B1 Ga1 O2 Se1 (No. 9) (on the lattice of GaBO2Te) was studied in DFT-PBEsol, where its mean nearest-neighbor separation equals 1.726 angstrom and its ⟨d⟩ from the Se site to its 2 NNs equals 2.423 angstrom.
Bi2 Ni3 Sn2 (No. 8) (+1% uniaxial strain along [100]) was studied in SevenNet-0 (machine-learned potential), where its average volume per atom equals 19.8 Å3/atom.
zinc blende aluminium arsenide (No. 216) was studied in optB88-vdW, where its average volume per atom equals 23.5 Å3/atom. In the lab, it shows a volume of 22.67 Å³/atom (diffraction).
Within MACE-MPA-0 (machine-learned potential), GaSbP2 (P-4m2) (on the lattice of GaAlP2) is found to have a lowest zone-center optical phonon frequency (negative if imaginary) of -75.06 cm^-1.
Cl1 N1 Zn2 (No. 156) was studied in PBE+D3(BJ) (remark: doubtful), where its elastic tensor component C44 equals 6.42 GPa and its VRH Poisson's ratio equals 0.345.
Al1 As2 Ga2 P1 (No. 156) (-1.2% uniaxial strain along [0001]) was studied in GW (G₀W₀@LDA), where its computed band gap Eg equals 1.20 eV.
cubic strontium titanium trioxide was studied in DFT-PBE, where its average volume per atom equals 12.2 Å3/atom. In experiments on SrTiO3 (Pm-3m), the volume is 11.91 Å³/atom (diffraction).
Within HSE06@PBE, YTaO4 (yttrium orthotantalate) (No. 36) (at 10 GPa) is found to have a computed Eg (direct) of 5.547 eV. When YTaO4 (C2/c) at ambient pressure is measured, the optical gap is 5.0 eV (single crystal, absorption edge from Tauc plots of polarized transmittance).
Within revPBE, B1 Sc6 Si1 Sn1 (No. 174) is found to have a D(E) averaged from about 0.2 eV below to about 0.2 eV above EF of 1.544 states/eV per atom.
Within DFT (LDA), C5 Si4 Ti1 (No. 160) (at 4 GPa) is found to have a volume change of -1.755 %.
SrCu2SnSe4 (copper strontium tin selenide) (No. 40) was studied in HSEsol, where its computed Eg (direct) equals 1.238 eV.
ordered Sn0.25Si0.75O2 (No. 5) (-2.4% biaxial strain in the (001) plane) was studied in mBJ, where its computed band gap Eg equals 5.65 eV.
Cs2LiVO4 (Cmc21) (+2% biaxial strain in the (001) plane, other dimensions held) was studied in PBE+U (remark: doubtful), where its directionally averaged hole effective mass (harmonic mean) equals 7.180 m_e.
Within HSE06@PBE, ZnSiF6 (zinc fluosilicate) (No. 123) is found to have a computed band gap Eg of 2.95 eV.
Co1 Ni3 Pb3 Si1 (No. 6) was studied in DFT-PBE, where its D(E) averaged from about 0.2 eV below to about 0.2 eV above EF equals 0.489 states/eV per atom.
S3 Se1 W1 Zr1 (No. 156) was studied in DFT (LDA), where its heat of formation equals -1.10 eV atom⁻¹.
La2 Na2 O10 Si3 (No. 139) (-2.4% biaxial strain in the (001) plane) was studied in DFT-PBE, where its electron band mass equals 1.20 m_e.
Within DFT-PBEsol, Ge1 O8 Zr3 (No. 121) (+2.4% biaxial strain in the (001) plane) is found to have an a-axis length of 5.123 angstrom, a c lattice constant of 10.27 angstrom, a mass per unit volume of 5.844 g/cc, a mean nearest-neighbor separation of 1.968 angstrom, a min. O–1NN distance of 1.800 angstrom and a distance from O to its farthest first-shell neighbor of 2.161 angstrom. As measured, unstrained Ge1 O8 Zr3 (I-42m) has a = 5.005, c = 10.55 Å (neutron diffraction).
ordered Sc0.6Al0.4N (No. 166) (-3% biaxial strain in the (0001) plane) was studied in DFT-PBE, where its total energy per atom referenced to zero strain equals 32.72 meV/atom and its mean in-plane stress σ∥ (positive = tensile) equals -17.59 GPa.
Within HSEsol, ordered BaZr0.5Ti0.5O3 (No. 123) is found to have a computed band gap Eg of 3.73 eV. Experiment gives BaZr0.5Ti0.5O3 (alloy, Pm-3m) a band gap of 3.3 eV (diffuse reflectance).
MoSiC2 (P-4m2) was studied in DFT-PBE, where its a-axis length equals 3.146 angstrom, its c lattice constant equals 4.806 angstrom, its mass per unit volume equals 5.170 g/cc and its mean nearest-neighbor separation equals 1.950 angstrom.
Within GFN1-xTB (tight binding), Mo4S6SeTe (Pm) (at 8 GPa) is found to have an electron band mass of 0.80 m_e.
Ca4 Mn4 P3 (No. 63) was studied in DFT-PBE, where its maximum site-projected spin moment equals 2.430 μ_B.
Within DFT-PBE, Al1 As2 In2 Sb1 (No. 44) (remark: doubtful: it includes the strain energy of another functional's geometry) is found to have a heat of formation of -0.22 eV atom⁻¹.
ordered Ga1.5Al0.5O3 (No. 146) (-1.2% uniaxial strain along [1-100]) was studied in DFT-PBEsol, where its a-axis length equals 4.909 angstrom, its c lattice constant equals 13.38 angstrom, its mass per unit volume equals 5.877 g/cc, its mean nearest-neighbor separation equals 1.900 angstrom, its min. Ga–1NN distance equals 1.912 angstrom and its distance from Ga to its farthest first-shell neighbor equals 2.109 angstrom.
Within PBE+D3(BJ), ordered MoS0.5Se1.5 (No. 187) (+1.5% biaxial strain in the (0001) plane) is found to have an a-axis length of 3.293 angstrom, a c lattice constant of 24.99 angstrom, a mass per unit volume of 6.521 g/cc, a mean nearest-neighbor separation of 2.497 angstrom, a min. Se–1NN distance of 2.531 angstrom and a distance from Se to its farthest first-shell neighbor of 2.539 angstrom.
Mo1 S4 Ti1 (No. 10) was studied in DFT (LDA), where its heat of formation equals -1.20 eV atom⁻¹.
Within DFT-r2SCAN, ordered Mg0.6Zn0.4O (No. 166) is found to have a directionally averaged hole effective mass (harmonic mean) of 1.143 m_e.
Within PW91, CoSi2 (cobalt disilicide) (No. 64) (on the lattice of CoGe2) is found to have a D(E) averaged from about 0.4 eV below to about 0.4 eV above EF of 0.382 states/eV per atom.
Within DFT-PBEsol, FePtNi2 (Pmm2) is found to have a distance from Fe to its farthest first-shell neighbor of 2.646 angstrom.
Within DFT-PBEsol, In3AlSb4 (P3m1) (remark: doubtful: the gap is so narrow that the bands may be crossed or inverted) is found to have a computed Eg (direct) of 0.052 eV.
Within PET-OMAD-S (machine-learned potential), a sheet of GeBiSbTe4 (+1% biaxial strain in its plane) (remark: without LO-TO splitting) is found to have a highest phonon wavenumber at q = 0 (without LO–TO splitting) of 172 cm^-1.